Rb2Sb4S7 (P21/c): calculated and measured properties

Volume. Calculations give 28.15 Å³/atom with r²SCAN+rVV10, 27.97 Å³/atom with HSEsol and 29.47 Å³/atom with DFT-r2SCAN. In the lab it is 28.39 Å³/atom (diffraction).